Formula & Space group & System & Functional & Remark & Result & measured \\
\hline
B2Al4AsSb5 & P3m1 & +4.5% shear strain between [0001] and [1-100] & HSE06 & - & calculated E_g^dir 0.391 eV & - \\
hexagonal Ra2SrBr6 & P-62m & - & LAK & - & calculated E_g^dir 4.314 eV & - \\
stannite-type Cu2CdSnSe4 & - & uniaxial [001] strain of +3% & HSEsol & - & calculated E_g^dir 0.652 eV; strain energy E_s 2.792 meV/atom; uniaxial tensile stress (negative in compression) 1.303 GPa & unstrained Cu2CdSnSe4 (I-42m): band gap = 0.89 eV \\
hexagonal RbAgSe & P6_3/mmc & - & HLE16 & - & calculated E_g^dir 1.629 eV & - \\
trigonal AlBN2 & P3m1 & - & HSE06 & - & calculated E_g^dir 6.482 eV & - \\
orthorhombic Sc2YN3 & Cmcm & - & r²SCAN+SOC & - & calculated E_g^dir 0.493 eV & - \\
rhombohedral HfSe2 & R-3m & -1.5% equibiaxial strain in (0001) & HSE06+D3 & - & calculated E_g^dir 2.154 eV; strain energy E_s 5.461 meV/atom; average of the two in-plane principal stresses (tension taken as positive) -2.203 GPa & unstrained HfSe2 (1T, P-3m1): smallest direct gap = 2.02 eV (reflectivity) \\
rhombohedral GaAlO3 & R-3 & - & B1WC & - & calculated E_g^dir 5.865 eV & GaAlO3 (alloy, R-3c): band gap = 6.45 eV (film, XPS energy-loss onset) \\
hexagonal MoN2 & P-6m2 & under an applied pressure of 10 GPa & HSE06 & - & calculated E_g^dir 1.874 eV & - \\
orthorhombic Cu2HgGeS2Se2 & Fmm2 & - & B1WC & - & calculated E_g^dir 0.826 eV & - \\
orthorhombic BeCd3SeTe3 & Pmm2 & - & PBEsol & - & calculated E_g^dir 0.798 eV & - \\
ilmenite CdSnO3 & R-3 & uniaxial [11-20] strain of -0.75% & HSE06 & - & calculated E_g^dir 2.907 eV; strain energy E_s 0.410 meV/atom; uniaxial tensile stress (negative in compression) -1.344 GPa & unstrained CdSnO3 (ilmenite, R-3): band gap = 3.07 eV \\
ZB InP & - & -1% equibiaxial strain in (110) & MGGAC & - & calculated E_g^dir 1.802 eV & InP (F-43m): band gap = 1.3 eV (p-type) \\
PtPbF6 & R-3 & - & N12 & - & calculated E_g^dir 2.476 eV & - \\
trigonal ordered InP0.5As0.5 & P3m1 & +1.2% equibiaxial strain in (0001) & PBEsol & doubtful: the gap is so narrow that the bands may be crossed or inverted & calculated E_g^dir 0.019 eV & - \\
triclinic AlIn3N2PAs & P1 & uniaxial [001] strain of -2% & r²SCAN+D3(BJ)-ATM & - & calculated E_g^dir 0.662 eV & - \\
beta-cristobalite-type GeO2 & I-42d & +3% equibiaxial strain in (001) & DD-RSH-CAM & - & calculated E_g^dir 8.627 eV & unstrained GeO2 (rutile, P42/mnm): band gap = 4.68 eV (10 K, optical absorption) \\
orthorhombic ordered Zn0.25Hg0.75Se & Amm2 & - & HSE06 & - & calculated E_g^dir 0.292 eV & - \\
monoclinic ordered Mg0.2Zn0.8Se0.6Te0.4 & Cm & (001) in-plane biaxial strain of +2%, no out-of-plane cell relaxation & PBEsol+D3 & - & calculated E_g^dir 1.168 eV & - \\
monoclinic Sc4Te3SeS3 & C2 & - & PBEsol & - & calculated E_g^dir 0.927 eV & - \\
rhombohedral KNbO3 & R3m & - & HSE06 & - & calculated E_g^dir 4.884 eV & - \\
rhombohedral MgBeZn2Te4 & R3m & - & HSE06 & - & calculated E_g^dir 2.593 eV & - \\
orthorhombic ScAl2N3 & Imm2 & - & HSEsol & - & calculated E_g^dir 3.715 eV & - \\
rhombohedral Sn2HfSiO6 & R3 & -2% equibiaxial strain in (0001) & GW (G₀W₀@HSE06) & - & calculated E_g^dir 5.039 eV & - \\